Simulation summary

[rev-vdW-DF2] ordered Si1.5Sn0.5C in P3m1, #156, at 8 GPa: average volume per atom = 13.7 Å^3/atom
[GGA-PBE] HgZnSe2 in R3m, +0.8% biaxial strain in the (11-20) plane: strain energy per atom = 0.699 meV atom⁻¹, mean in-plane stress σ∥ (positive = tensile) = 0.663 GPa
[MACE-MPA-0 (machine-learned potential)] WSiGe in P3_212, #153, +1.5% uniaxial strain along [0001]: strain energy per atom = 2.633 meV atom⁻¹, uniaxial stress σ (positive in tension) = 3.920 GPa
[HSE06@PBE] Ba3SrTa2O9 (barium strontium tantalum oxide) in P-3m1, #164: calculated electronic band gap = 5.22 eV
[GGA-PBE] Ga2AlP3 (gallium aluminum phosphide) in I-4m2, #119, -2.4% biaxial strain in the (001) plane (remark: without LO-TO splitting): top zone-centre optical mode = 453 cm⁻¹
[GGA-PBE] TiNbO4 (titanium niobium oxide) in P-4m2, #115: heat of formation = -2.67 eV per atom
[PET-OMat-S (machine-learned potential)] ZrRuCoSi2 in I-4m2: softest optical mode frequency at q = 0 (negative if unstable) = 123.6 cm⁻¹
[GGA-PBEsol] Au9In2Sn in P-3m1: N(E) within ~0.4 eV of EF = 0.322 states/eV per atom
[HSE06 hybrid DFT] LiCuCl2 (lithium copper chloride) in R-3m, #166, at 12 GPa: calculated lowest direct bandgap = 4.872 eV
[PET-OMat-S (machine-learned potential)] ordered AlP0.5Sb0.5 in R3m, #160, +2% biaxial strain in the (0001) plane: softest optical mode frequency at q = 0 (negative if unstable) = 71.51 cm⁻¹
[DFT-LDA] Ta2Si2CGe3 in Cmm2, #35, at 4 GPa: longest Ge–X distance (X = first-shell neighbor) = 2.930 Å, change in cell volume = -5.008 %
[PBE0@PBE] InAl2N3 (indium aluminum nitride) in P3m1, #156, -4.5% biaxial strain in the (0001) plane: calculated lowest direct bandgap = 2.671 eV
[PET-OMat-S (machine-learned potential)] ordered Sn0.25Ge0.125Si0.625 in Pm, #6: average volume per atom = 24.2 Å^3/atom
[GGA-PBEsol] ordered TiSi0.5Ge0.5 in Pmmm, #47, -0.75% biaxial strain in the (001) plane: longest Si–X distance (X = first-shell neighbor) = 2.883 Å, strain along the (001) plane normal = 0.885 %
[GGA-PBEsol] intermetallic FeCoPdNi in Pmmm, #47: N(E) within ~0.2 eV of EF = 0.727 states/eV per atom, mean Fermi velocity ⟨vF⟩ = 3.251 10⁵ m/s, spin polarization near EF = -61.28 %, maximum site-projected spin moment = 2.850 μ_B
[MACE-MPA-0 (machine-learned potential)] barium zirconium trisulfide (BaZrS3) in P6_3/mmc, #194: heat of formation = -1.76 eV per atom
[GGA-PBEsol] ordered Zr0.5Ti0.5Si in Pmn2_1, #31, -2.4% biaxial strain in the (001) plane, other dimensions held: N(E) within ~0.2 eV of EF = 0.301 states/eV per atom
[GGA-PBEsol] zinc-blende boron nitride: average volume per atom = 5.9 Å^3/atom; vs experimental value: volume = 5.91 Å³/atom (diffraction)
[r2SCAN meta-GGA] IrPtNi2Si4 (iridium platinum nickel silicide) in Pm, #6, +2% biaxial strain in the (100) plane: N(E) within ~0.2 eV of EF = 0.290 states/eV per atom
[MACE-MPA-0 (machine-learned potential)] Be2RbBO3F2 in R32, #155: average volume per atom = 13.4 Å^3/atom; vs experimental value: volume = 12.53 Å³/atom (293 K, diffraction)
[GGA-PBE] ordered Sn0.4Si0.6 in C2/m, #12, on the lattice of Ge2Si3: N(E) within ~0.2 eV of EF = 0.085 states/eV per atom
[DFT-LDA] samarium(II) telluride (SmTe) in P6_3/mmc, #194, started as NiAs type: calculated electronic band gap = 0.00 eV; vs experimental value: SmTe (Fm-3m): band gap = 0.65 eV
[r2SCAN meta-GGA] intermetallic MnNi in Amm2, #38, +3% uniaxial strain along [010], other dimensions held: maximum site-projected spin moment = 3.361 μ_B
[TPSS] HfZrN2 in P-6m2, +1.6% biaxial strain in the (0001) plane, other dimensions held: calculated electronic band gap = 0.00 eV